Calculated properties

| compound | space group | case | functional | remark | theoretical VBM–CBM gap [eV] | experiment |
|---|---|---|---|---|---|---|
| Ga2Al3P3As2 | #8 | - | LDA | - | 1.33 | - |
| cubic strontium zirconium oxide | - | - | PBE0@PBE | - | 5.88 | - |
| Ag2In2SSe3 | #5 | - | PW91 | doubtful: so small a gap may close between the k-points | 0.07 | - |
| AgTaO3 (silver tantalate) | #167 | - | HSE06@PBE | - | 3.74 | - |
| TaWSSe3 | P3m1 | -1.2% biaxial strain in the (11-20) plane | rev-vdW-DF2 | - | 0.00 | - |
| ordered Sn0.5Ge0.5O2 | #65 | +1.5% uniaxial strain parallel to [100] | HSE06@PBE | - | 2.25 | - |
| Cu2O (dicopper oxide) | #224 | - | RPBE | - | 0.38 | band gap = 2.1 eV (direct) |
| rutile-type silicon dioxide | - | - | LDA | - | 5.05 | optical gap = 8.75 eV (single crystal, 290 K, optical absorption threshold) |